DFT results

MgAg2ZrSe4 (I-4), biaxially strained by +3.6% in the (001) plane | DFT-LDA | calculated E_g (direct) 1.967 eV
KBa2O6Br (R-3) | GAM | calculated E_g (direct) 1.538 eV
C14H14N4O6 (P-1), uniaxial strain ∥ [100]: +3%, transverse dimensions constant | PBEsol+D3(BJ) | calculated E_g (direct) 1.890 eV
Cd5Hg3Se6Te2 (R3m), +0.75% strain applied along the [1-100] axis | HISS | calculated E_g (direct) 0.520 eV | elastic strain energy 0.283 meV per atom | σ (uniaxial, tension positive) 0.395 GPa
HfGeO4 (C2/m) | evGW0@r²SCAN | calculated E_g (direct) 6.432 eV | median optical transition energy E_med 12.35 eV
Ba2SnTe3 (C2/c), -1.5% biaxial strain in the (001) plane | B1WC | calculated E_g (direct) 2.529 eV
CaSeF6 (C2/m) | MS2 | calculated E_g (direct) 4.775 eV
C10H4Br2N4S4 (P2_1/c), at 4 gigapascals | HSE06+D3(BJ) | calculated E_g (direct) 1.915 eV | harmonic mean of the directional hole effective masses 1.013 mₑ
SbAs3S4Te2 (Cm) | mBJ | calculated E_g (direct) 0.897 eV
SrCaRuH6 (F-43m) | HSE06 hybrid DFT | calculated E_g (direct) 3.806 eV
perovskite SrBiO3, biaxially strained by -1.5% in the (010) plane | M06-HF | calculated E_g (direct) 7.673 eV | median optical transition energy E_med 13.11 eV
scheelite-type YVO4, biaxially strained by -1.2% in the (100) plane | DFT (PBEsol) | calculated E_g (direct) 2.677 eV; vs measured: unstrained YVO4 (I41/amd): band gap = 3.5 eV
MgSbTe2Cl (C2/m) | evGW@r²SCAN | calculated E_g (direct) 2.316 eV
LaYTa2O8 (C2), +2% (001) biaxial strain, out-of-plane dimension fixed | r2SCAN meta-GGA | calculated E_g (direct) 4.765 eV
Mo3S5Se (R3) | HSE06 hybrid DFT | calculated E_g (direct) 1.153 eV
AuSb3O6 (P2/m) | HSE06 hybrid DFT | calculated E_g (direct) 1.781 eV
C10H8N2 (P21/c), +3% uniaxial strain along [001] | RS-DDH | calculated E_g (direct) 5.824 eV
Mn2GeSe4 (I-42m), -2.4% uniaxial strain along [001], other dimensions held | HSE06 hybrid DFT | calculated E_g (direct) 2.360 eV | largest local spin magnetic moment μ_spin 4.310 Bohr magnetons
BaCaZr2O6 (P4/mmm) | r2SCAN meta-GGA | calculated E_g (direct) 3.851 eV
pyrochlore La2Sn2O7, uniaxial strain ∥ [001]: -3%, transverse dimensions constant | r2SCAN meta-GGA | calculated E_g (direct) 3.634 eV; vs measured: unstrained La2Sn2O7 (pyrochlore, Fd-3m): band gap = 4.3 eV
tetragonal Zn2TiO4, biaxially strained by -0.75% in the (001) plane | HSE06 hybrid DFT | calculated E_g (direct) 4.178 eV | elastic strain energy 0.900 meV per atom | average in-plane stress (tensile positive) -1.558 GPa; vs measured: unstrained Zn2TiO4 (cubic inverse spinel, Fd-3m): optical gap = 3.56 eV (direct Tauc plot, phase assigned within multiphase powder, diffuse reflectance Tauc plot)
CdSnBr6 (R-3), same cell size and shape as CdOsBr6 | HSE06 hybrid DFT | calculated E_g (direct) 2.070 eV
ordered CdS0.5Se0.5 (R3m) | HISS+SOC | calculated E_g (direct) 0.915 eV
Cs2Pb2AsP (R3m) | r²SCAN50 | calculated E_g (direct) 2.238 eV
GaVO4 (Pnc2) | MGGAC | calculated E_g (direct) 2.501 eV
BaCaAg2Te2F2 (P4mm), same cell size and shape as BaSrAg2Te2F2 | evGW0@r²SCAN | calculated E_g (direct) 2.406 eV
Mg2HfGeO6 (R3) | SCAN | calculated E_g (direct) 4.793 eV
Mg8TiSi3O16 (Pm) | SOGGA | calculated E_g (direct) 4.576 eV
Ca3HfTiO7 (I4mm), at 16 GPa | GW (G0W0 from r²SCAN) | calculated E_g (direct) 4.295 eV
CdF2 (Pnma), +1% biaxial strain in the (010) plane | HSE06 hybrid DFT | calculated E_g (direct) 4.987 eV | elastic strain energy 0.858 meV per atom | average in-plane stress (tensile positive) 1.362 GPa; vs measured: unstrained CdF2 (Fm-3m): smallest direct gap = 8.4 eV
C4H11NO2Te (Pmn2_1) | TASK | calculated E_g (direct) 3.717 eV
ordered Sn0.5Si0.5O2 (Cc), shear strain of +1.5% between the [001] and [010] directions | DFT (PBEsol) | calculated E_g (direct) 3.202 eV